CdAuSb (P4/nmm)
functional: MACE-MPA-0 (machine-learned potential)
remark: without LO-TO splitting
highest phonon wavenumber at q = 0 (without LO–TO splitting): 137 cm-1

Fe3RuW2 (No. 40), +0.5% isotropic strain within the (010) plane
functional: MACE-MPA-0 (machine-learned potential)
volume: 13 Å³ per atom

LiCuO (I4/mmm)
functional: GGA-PBEsol
enthalpy of formation: -1.2 eV per atom
expt.: formation enthalpy = -391.1 kJ/mol, or -1.351 eV/atom (powder, 298 K, HCl solution calorimetry at room temperature)

VInCs4P4 (No. 23), +6.75% shear, axes [010] and [100]
functional: GGA-PBE
mean distance to the closest neighbouring atom: 2.791 angstrom
minimum first-shell coordination distance d_min of P: 2.314 angstrom
d_max from P to its first coordination shell: 2.610 angstrom

BiSb3Se4Te2 (No. 6), +0.8% isotropic strain within the (001) plane
functional: HSE06@PBE
calculated band gap: 0.6 eV

PdPt3 (R-3m), on the lattice of PdNi3
functional: GGA-PBEsol
calculated band gap: 0.0 eV

AlLaPbO4 (No. 107)
functional: HSE06@PBE
calculated lowest direct band-gap energy E_dir: 3.350 eV

ScTaPd2Ge2 (R3m)
functional: GGA-PBEsol
remark: doubtful: it includes the strain energy of another functional's geometry
enthalpy of formation: -0.6 eV per atom

ε-Fe, uniaxial ε_[11-20] = +3%, ε⊥ = 0
functional: r²SCAN
remark: doubtful
density of states within about 0.2 eV of the Fermi energy: 1.244 states/eV per atom
mean Fermi velocity ⟨vF⟩: 3.567 10⁵ m/s

Pd2PtFe9 (No. 65), +3.6% shear, axes [100] and [010]
functional: GGA-PBEsol
net spin moment: 2.1 μB/atom

TiF2 (No. 225)
functional: GGA-PBEsol
volume: 11 Å³ per atom
expt.: volume = 11.42 Å³/atom (diffraction)

As3Ga3N4Sb2 (No. 156), P = 3 GPa
functional: r²SCAN+rVV10
a-axis length: 3.117 angstrom
c: 23.11 angstrom
density: 6.263 g/cm^3
mean distance to the closest neighbouring atom: 2.149 angstrom
d_max from Sb to its first coordination shell: 3.319 angstrom
change in cell volume: -5.420 %

AlNO4 (No. 154)
functional: GGA-PBEsol
density: 2.958 g/cm^3
mean distance to the closest neighbouring atom: 1.439 angstrom
a-axis length: 4.413 angstrom
c: 10.48 angstrom
average of the 4 shortest interatomic distances from the N site: 1.370 angstrom

tetragonal Cu2S, -1% [110] uniaxial strain
functional: r²SCAN
softest optical mode frequency at q = 0 (negative if unstable): 50.55 cm-1

ZnHgS2 (No. 186), +0.8% [11-20] uniaxial strain
functional: WC
volume: 23 Å³ per atom

BaTiO2Te (I4mm), on the lattice of PbTiO2Te
functional: GGA-PBE
density of states within about 0.2 eV of the Fermi energy: 0.266 states/eV per atom

Au2MnBa (No. 123), -1% isotropic strain within the (110) plane
functional: GGA-PBEsol
a-axis length: 3.428 angstrom
c: 7.412 angstrom
density: 11.18 g/cm^3
mean distance to the closest neighbouring atom: 2.915 angstrom
minimum first-shell coordination distance d_min of Au: 2.775 angstrom
d_max from Au to its first coordination shell: 2.814 angstrom

NbBiBa2O6 (No. 25)
functional: GGA-PBEsol
enthalpy of formation: -2.5 eV per atom

K5RbCl6 (No. 12), +1.5% isotropic strain within the (100) plane
functional: GGA-PBEsol
a-axis length: 7.618 angstrom
unit-cell parameter b: 13.56 angstrom
c: 7.830 angstrom
density: 2.157 g/cm^3
mean distance to the closest neighbouring atom: 3.125 angstrom
minimum first-shell coordination distance d_min of Cl: 3.100 angstrom

HfWN2 (P3m1)
functional: GGA-PBE
remark: doubtful
mean Fermi velocity ⟨vF⟩: 2.250 10⁵ m/s

Zn4CuO5 (No. 44)
functional: GGA-PBE
remark: doubtful: the run may have ended in a false, metastable or unconverged electronic or spin state
net spin moment: 0.0 μB/atom

Al3BAs4 (No. 215)
functional: GGA-PBE
density: 3.875 g/cm^3
mean distance to the closest neighbouring atom: 2.286 angstrom
a-axis length: 5.515 angstrom
mean first-shell distance at the As site: 2.177 angstrom

RbOH (No. 11)
functional: GW (G₀W₀@PBEsol)
calculated lowest direct band-gap energy E_dir: 5.790 eV

Mn3Pr2Sb4S12 (No. 8)
functional: GGA-PBE
a-axis length: 20.07 angstrom
unit-cell parameter b: 3.907 angstrom
c: 14.98 angstrom
conventional unit cell angle β: 126.7 °